First-principles data

Calculations on CsTcO4 (Pnma, orthorhombic) with DFT-r2SCAN yield a volume of 20 Å³ per atom.

Calculations on CsLiH2 (Pmna, orthorhombic) with DFT-r2SCAN yield a volume of 31 Å³ per atom.

With DFT-PBE, we obtain for BaSrPt4 (F-43m, cubic) a volume of 21 Å³ per atom.

With DFT-r2SCAN, we obtain for Cu3PaSe4 (P-43m, cubic) a volume of 25 Å³ per atom.

With DFT-PBE, we obtain for CsScRh5As2 (P4/mmm, tetragonal) a volume of 20 Å³ per atom.

Calculations on NaTbCl4 (P-1) with r2SCAN+rVV10 yield a volume of 24 Å³ per atom.

With r2SCAN+rVV10, we obtain for 4H-PbI2 a volume of 42 Å³ per atom. As measured, it has a volume of 41.84 Å³/atom (diffraction).

Calculations on ZnSe (P4/nmm, tetragonal) with r2SCAN+rVV10 yield a volume of 22 Å³ per atom. As measured, ZnSe (F-43m) has a volume of 22.55 Å³/atom (diffraction).

Calculations on AcCuSn (P6_3/mmc, hexagonal) with DFT-r2SCAN yield a volume of 27 Å³ per atom.

Calculations on Suzuki-type Na6MgCl8 with r2SCAN+rVV10 yield a volume of 23 Å³ per atom.

Calculations on Pb2Cd(BO3)2 (R-3, rhombohedral) with vdW-DF3-opt2 yield a volume of 15 Å³ per atom.

Calculations on Re3P7 (Im-3m) with DFT-r2SCAN yield a volume of 15 Å³ per atom.

Calculations on ScAl2N3 (Cmc2_1, orthorhombic) with DFT-r2SCAN yield a volume of 12 Å³ per atom.

Calculations on LaIrAl4Si2 (P4/mmm, tetragonal) with DFT-r2SCAN yield a volume of 18 Å³ per atom.

Calculations on BiScGeTe4 (P2_1/m, monoclinic) with DFT-r2SCAN yield a volume of 34 Å³ per atom.

Calculations on CsZr2AsTe2 (P-3m1, trigonal) with DFT-r2SCAN yield a volume of 29 Å³ per atom.

Calculations on Ti5Sn3C3 (R3m, rhombohedral) with DFT-r2SCAN yield a volume of 15 Å³ per atom.

With DFT-r2SCAN, we obtain for r-BS (R-3m) a volume of 14 Å³ per atom.

With DFT-r2SCAN, we obtain for TlCuZr2Se4 (R3m, rhombohedral) a volume of 24 Å³ per atom.

With r2SCAN+D4, we obtain for NbMoO4Cl3 (P1, triclinic) a volume of 20 Å³ per atom.

With DFT-r2SCAN, we obtain for Ni3Al2Si (P2_12_12_1, orthorhombic) a volume of 12 Å³ per atom.

With DFT-r2SCAN, we obtain for InGaF6 (R-3, rhombohedral) a volume of 13 Å³ per atom.

With rev-vdW-DF2, we obtain for SnGeS2 (P2_1/m, monoclinic) a volume of 23 Å³ per atom.

Calculations on RhGeP (Pmn2_1, orthorhombic) with DFT-r2SCAN yield a volume of 16 Å³ per atom.